Simulation summary

Formula	Symmetry	Functional	E_f [eV atom⁻¹]	observed
Pt2HfGa	Cmcm	r2SCAN	-1.03	-
Ba1 Na1 P2 Sc1	I-4m2	HSEsol	-0.99	-
O4 Rh1 Ru1	P2_1/c	r2SCAN	-1.10	-
NiHPO4·3H2O	P1	r2SCAN+U+rVV10	-1.42	-
Co1 F6 Hf1	Fm-3m	r2SCAN	-3.37	-
B4 Sn2 Ta1 Ti3	P-6m2	PBE	-0.70	-
Ca1 H2 O2	Pmn2_1	PBE	-1.82	Ca1 H2 O2 (P-3m1): formation enthalpy -235.58 kcal/mol (298 K)
Mn2Hf3Ta2O13	Cm	PBE	-2.77	-
Cr3 Ge3 Hf1 Ti2	Amm2	r2SCAN	-0.45	-
Br5 Ce1 Rb2	Pnma	r2SCAN+U	-2.18	-
Au2 Gd1 Zn1	Fm-3m	r2SCAN	-0.61	-
Hf2 In1 Pd2	P4/mbm	PBE	-0.62	-
Au5 Ca1 Si1	P4/mmm	r2SCAN	-0.30	-
calcium superoxide	P4_2/n	r2SCAN	-1.16	-
Mg1 O2 Sr1	P6_3/mmc	PBE	-2.50	-
Cs2 Ni3 S4	Fddd	r2SCAN+rVV10	-0.91	-
Ca3 In1 Mg4 Sr2	R-3m	PBE	-0.15	-
CuBrCl5	P-1	r2SCAN+rVV10	-0.37	-
Ni1 Th1	Pnma	PBE	-0.44	-
A15 Ta3Sn	-	r2SCAN	-0.08	-
Ga1 Ir2 V1	I4/mmm	r2SCAN	-0.55	-
As2 Ba1 Mg4 Si1	P6_3/mmc	r2SCAN+rVV10	-0.79	-
rubidium tetrafluoroaluminate	Cmcm	r2SCAN+rVV10	-3.60	-
Ga3 Rb1 S5	I2_12_12_1	r2SCAN	-1.01	-
Cd1 Pt1 Y4	F-43m	r2SCAN	-0.66	-
CuFe2Sn2O6(OH)4	P21/c	PBE0	-1.36	-
As1 O5 Ta1	P4/n	PBE	-2.00	-
Cu2 S3 Si1	Cmc2_1	HSE06	-0.58	-
potassium tetrafluoroargentate(III)	I4/mcm	PBE	-1.77	-
molybdenum trioxide	Pm	r2SCAN+rVV10	-2.06	MoO3 (Pnma): formation enthalpy -745.3 kJ/mol (298 K, Kubaschewski thermochemical tables)
manganese monoboride	Pm-3m	PBE	-0.02	MnB (Pnma): formation enthalpy -75.31 kJ/mol, or -0.3903 eV/atom (298 K)
B1 Ir3 Sc3 Si2	P-62m	r2SCAN	-1.03	-